r2SCAN+DMFT at 600 K with a fixed double counting run on cubic Co3Zn (#221), double counting: fixed, bands: r2scan, kelvin: 600 finished: relative DMFT spectral weight of the magnetic ions at the poorer gap edge (taken as 0 for no gap or a gap set by a wide band) = 0.00 %
a search for hops corrected in HSE06 (with a learned potential, which alone relaxed some or all structures) run on hexagonal Be3N2, ion: Be, by: vacancy, directions: 1 finished: HSE06 migration energy for vacancy-mediated Be diffusion along the most favorable pathway = 1.01 eV
r2SCAN+rVV10 run on tetragonal SnCF8 (#111) finished: atomic volume = 15.6 Å^3/atom
HSE06 run on tetragonal Mo2SiO5 (#141) finished: calculated minimum direct band gap = 2.37 eV, crystal density = 5.07 g/cm3
r²SCAN run on (100) monoclinic SrCa2LaMnFeNb2O12 surface (#9) (remark: may be polar) finished: specific surface energy = 0.95 J/m^2
r2SCAN+rVV10 run on orthorhombic GaGeSb (#74) finished: crystal density = 5.44 g/cm3, decomposition energy ΔE_d (compound minus competing phases) = 153 meV per atom, cohesive energy E_c = 3.28 eV atom⁻¹, density of states at the Fermi level = 0.13 per eV per atom
r²SCAN run on tetragonal W4B (#119) finished: calculated bandgap energy = 0.00 eV
r2SCAN+U run on orthorhombic Ca3MoO5 (#63) finished: largest site-resolved magnetic moment = 0.88 μB, μ_0M = 0.00 T, energy by which FM order is favored over the best competing order = -79 meV per magnetic atom
r²SCAN run on LaVAl2 (Cmcm) finished: largest site-resolved magnetic moment = 2.21 μB, μ_0M = 0.00 T, absolute spin polarisation at the Fermi level = 0.00 %, energy by which FM order is favored over the best competing order = -205 meV per magnetic atom
r²SCAN run on monoclinic ScZn2Ga (#8) finished: atomic volume = 16.8 Å^3/atom
r²SCAN run on Hf4Mo4N3 (P4/mmm) finished: formation enthalpy = -1.09 eV atom⁻¹
r²SCAN run on (001) monoclinic NaLi3Hg2O4 surface (#6) finished: specific surface energy = 0.46 J/m^2
r2SCAN+DMFT at 600 K with a fixed double counting, paramagnetic run on CrB2 (I41/amd), double counting: fixed, bands: r2scan, kelvin: 600 finished: DMFT gap in the paramagnetic phase = 0.0 eV, DMFT long-time local moment along one axis in the paramagnetic state, maximum over sites = 0.78 μB, largest instantaneous local magnetic moment along one axis from DMFT = 2.06 μB [measured: CrB2 (P6/mmm): band gap = 0 eV (a metal, no gap)]
r2SCAN+U run on monoclinic ZnFeIn2Ga2O7N (#8) finished: K_0 = 170 GPa
r²SCAN run on Fe9Co4 (I4/m), (231) surface finished: specific surface energy = 2.68 J/m^2
r²SCAN run on cubic Cd3OsO6 (#206) finished: total magnetic moment per atom = 0.20 μB per atom